Calculated properties

At the r2SCAN+D3(BJ) level, a nanosheet of hexagonal GaTe (4 layers) shows a calculated smallest direct gap of 1.348 eV. In the lab, GaTe (P63/mmc) shows a smallest direct gap of 1.45 eV (film, optical transmission).